Computed values

When half-Heusler TaRuSb is calculated with r²SCAN, the crystal density is 11.51 g cm⁻³, the formation energy with respect to competing phases is -134 meV per atom and the cohesive energy (E_coh) is 6.06 eV atom⁻¹. We ran Boltzmann equation in PET-MAD, on a structure that the potential relaxed and DFT didn't on MgHg3Te4 in No. 215 (temperature: 300) and found that its proportion of lattice thermal conductivity due to interband phonon tunnelling at room temperature (Boltzmann transport, machine-learned interatomic potential) is 9.58 %, its four-phonon scattering fraction for heat-carrying phonons at room temperature (BTE, MLIP) is 41.6 %, its MFP below which phonons contribute 50% of κ_lat at room temperature (ML potential, BTE) is 78.9 nm, its 300 K lattice thermal conductivity (LTC) along a from the Peierls–Boltzmann equation using a machine-learned potential is 0.95 W/m·K, its κ_ph,b (300 K, MLIP + BTE) is 0.95 W/m·K and its lattice thermal conductivity along the c axis at room temperature (BTE, MLIP) is 0.95 W/m·K. When Mg2CuIn in No. 123 is calculated with GGA-PBEsol, the compression modulus is 56 GPa. When the (201) surface of Nb6IrSi in Pm-3 is calculated with r²SCAN, the surface energy per unit area is 2.52 J m⁻². When Mg2Be8Se9S in No. 115 is calculated with r²SCAN+rVV10, the crystal density is 3.91 g cm⁻³ and the cohesive energy (E_coh) is 4.14 eV atom⁻¹. We ran r²SCAN on HfSn3O8 in No. 10 and found that its computed band gap is 2.35 eV. We ran r²SCAN on MnNiAl2 in No. 139 and found that its computed band gap is 0.00 eV. When Ac2O3 in No. 63 (temperature: 300) is calculated with r²SCAN, the maximum directional lattice thermal conductivity at room temperature from the Boltzmann transport equation with r2SCAN is 3.53 W/m·K, the lattice contribution to the thermal conductivity at room temperature (directional average, single isotope per element, r2SCAN + BTE) is 2.64 W/m·K, the four-phonon contribution to the total scattering rate of heat-carrying phonons at room temperature (BTE, r2SCAN) is 9.3 %, the phonon mean free path at 50% cumulative lattice thermal conductivity at room temperature (BTE, r2SCAN) is 21.0 nm, the κ_L along a at room temperature (BTE, r2SCAN) is 3.53 W/m·K and the κ_lat,b (300 K, BTE, r2SCAN) is 1.95 W/m·K. When BaZnCl2F2 in No. 36 is calculated with HSE06, on the structure from r²SCAN, the ε_∞ (HSE06) is 2.83. We ran r²SCAN on Fe3N in No. 141 (remark: the magnetic order is undecided) and found that its maximum local moment m_max is 2.75 μ_B, its saturation magnetization is 0.00 T and its spin polarization ratio at the Fermi energy (absolute value) is 0.00 %. In experiments on Fe3N (P6322), the ordered moment is 2.2 μB (powder, for Fe, 4.2 K, time-of-flight neutron diffraction). In experiments on Fe3N (ε, P6322), the saturation magnetisation is 1.407 T (298 K). We ran r²SCAN+rVV10 on a HgSnS(100) slab in No. 11 and found that its surface energy per unit area is 0.27 J m⁻². When kesterite Ag2ZnSnTe4 is calculated with r²SCAN, the E_form is -0.28 eV atom⁻¹. When Bi4Te in No. 156 is calculated with r²SCAN+rVV10, the crystal density is 9.20 g cm⁻³, the formation energy with respect to competing phases is 32 meV per atom, the cohesive energy (E_coh) is 2.58 eV atom⁻¹ and the total density of states (TDOS) at E_F is 0.126 per eV per atom. We ran r²SCAN on a Fe2Ni3Pt3(111) slab in No. 229 and found that its vacuum work function is 5.14 eV. When BeGaBSe4 in No. 82 is calculated with r²SCAN+rVV10, the E_form is -0.57 eV atom⁻¹. We ran r²SCAN on In5ZrO6(OH)6 in No. 1 and found that its mean atomic volume is 10.3 A^3/atom.